Computed values

Q: What does PBEsol give for Co1 Fe1 Ni1 Pt1 (No. 47) (+1.6% biaxial strain in the (001) plane)?
A: The calculated band gap is 0.00 eV.

Task: estimate the HSEsol result for YSc6InN8 (C2/m).
Answer: calculated band gap 1.33 eV

Q: What does HSEsol give for Al1 Ga1 N2 (No. 156)?
A: The calculated band gap is 4.19 eV.

Task: estimate the PBEsol result for CuAl3 (C2/m) (-1.2% uniaxial strain along [100]) (remark: without LO-TO splitting).
Answer: highest zone-center phonon frequency 370 cm⁻¹

Q: What does PBEsol give for Ge3 Si1 (No. 156) (+1.5% biaxial strain in the (0001) plane)?
A: The volume is 22.7 Å³ per atom.

Q: What does PBEsol give for pyrite-type iridium dioxide?
A: The lowest optical phonon at the zone centre (negative if imaginary) is 187.9 cm⁻¹.

In the lab, unstrained Ni (Fm-3m) shows a volume of 10.94 Å³/atom (293 K, diffraction).
Q: What does MEAM (force field) give for nickel (-1.5% biaxial strain in the (111) plane)?
A: The volume is 10.7 Å³ per atom.

Task: estimate the PBEsol result for Ni1 Ru2 (No. 164).
Answer: resistivity times mean free path, ρλ (mean over directions) 4.319 10⁻¹⁶ Ω m², resistivity times mean free path, ρλ (in the basal plane) 3.829 10⁻¹⁶ Ω m², resistivity times mean free path, ρλ (along c) 5.808 10⁻¹⁶ Ω m², Poisson's ratio (Hill average) 0.288, longitudinal speed of sound in a polycrystal 6.464 km/s and transverse speed of sound in a polycrystal 3.529 km/s

Task: estimate the r2SCAN result for Fe1 Ni2 Pt3 (No. 10).
Answer: net magnetic moment 1.01 μB per atom

Task: estimate the TPSS result for BeSnCTe (I212121) (remark: doubtful).
Answer: density of states within about 0.2 eV of the Fermi level 0.142 states/eV per atom

Q: What does MACE-MPA-0 (machine-learned potential) give for tetragonal BaTiO3 (P4mm)?
A: The energy relative to the Amm2 structure is 2.73 meV/atom.

Q: What does LDA give for Al4 P1 Sb3 (No. 65)?
A: The density of states within about 0.2 eV of the Fermi level is 0.478 states/eV per atom.

Task: estimate the PBE result for Si4 Ti3 Zr1 (No. 25).
Answer: longest distance from Si to its first shell of neighbours 3.234 Å

Q: What does PBE give for Al3 O6 Sc1 (No. 146)?
A: The mean electron effective mass is 2.63 electron masses.

In experiments on ZrO2 (monoclinic, P21/c) at ambient pressure, the smallest direct gap is 5.3 eV (electron energy loss spectroscopy).
Task: estimate the r2SCAN result for cubic ZrO2 (Fm-3m) (at 6 GPa).
Answer: calculated smallest direct gap 4.323 eV

Task: estimate the PW91 result for Al1 Bi1 O6 Sc2 (No. 146) (remark: doubtful: it includes the strain energy of another functional's geometry).
Answer: formation energy -2.92 eV per atom

Q: What does r2SCAN give for S1 Se1 Sn1 (No. 5) (I212121 order)?
A: The volume is 30.7 Å³ per atom.

Task: estimate the LDA result for O6 Sn1 Sr2 Zr1 (No. 123) (on the lattice of Ba2ZrSnO6).
Answer: lowest optical phonon at the zone centre (negative if imaginary) -146.0 cm⁻¹

Task: estimate the PBE0@PBE result for Sn2SeTe (R-3m) (remark: doubtful: the step to a band edge, which was taken from another method's bands, may not hold here).
Answer: calculated band gap 0.00 eV

Task: estimate the PBE+D3(BJ) result for selenium disulfide (No. 5).
Answer: volume 23.7 Å³ per atom

Task: estimate the PBEsol result for Al1 Co1 Ru1 Sn1 (No. 99).
Answer: volume 13.9 Å³ per atom

Q: What does PBEsol give for N4 Ta1 V2 Zr1 (No. 166)?
A: The formation energy is -1.32 eV per atom.

Task: estimate the PBE+D3(BJ) result for Mg1 O2 Zn1 (No. 122).
Answer: volume 12.7 Å³ per atom

Q: What does PBE+D3(BJ) give for Se6 Sn2 Ti1 (No. 148) (-1% biaxial strain in the (0001) plane)?
A: The volume is 23.7 Å³ per atom.

Q: What does PBE give for yttrium chromite (No. 62) (+1% biaxial strain in the (100) plane) (remark: not the ground state)?
A: The net magnetic moment is 0.60 μB per atom.

Task: estimate the SevenNet-l3i5 (machine-learned potential) result for As3 Ca2 In3 (No. 99) (-0.5% uniaxial strain along [110]).
Answer: volume 25.9 Å³ per atom

Q: What does PET-MAD-S 1.6 (machine-learned potential) give for La2 O5 Ti1 (No. 62) (+2% biaxial strain in the (001) plane)?
A: The energy relative to the unstrained cell is 5.807 meV/atom and the mean in-plane stress, positive in tension is 2.914 GPa.

Q: What does r2SCAN+D4 give for LiCaGa (P-6m2) (-0.8% biaxial strain in the (0001) plane)?
A: The density of states within about 0.2 eV of the Fermi level is 0.770 states/eV per atom.

Task: estimate the r2SCAN result for Ge6 Ti2 W1 (No. 21) (+1.5% biaxial strain in the (001) plane).
Answer: lattice constant a 4.964 Å, lattice constant b 8.606 Å, lattice constant c 6.670 Å, density 8.337 g/cm³, mean distance to the nearest neighbour 2.633 Å and shortest distance from W to its first shell of neighbours 2.653 Å

Task: estimate the MACE-MPA-0 (machine-learned potential) result for Ge1 O8 Si1 Sn2 (No. 5) (-1.5% uniaxial strain along [100]).
Answer: energy relative to the unstrained cell 0.299 meV/atom and uniaxial stress, positive in tension -0.342 GPa

Q: What does PBE give for Ag1 Ce1 Cu1 Ge2 (No. 119) (-0.5% biaxial strain in the (001) plane)?
A: The strain normal to the (001) plane is 0.491 %.

Q: What does r2SCAN give for S5 Se3 Zn8 (No. 156) (+2% biaxial strain in the (0001) plane)?
A: The lattice constant a is 3.957 Å, the lattice constant c is 25.13 Å, the density is 4.484 g/cm³, the mean distance to the nearest neighbour is 2.370 Å, the shortest distance from Zn to its first shell of neighbours is 2.334 Å and the longest distance from Zn to its first shell of neighbours is 2.459 Å.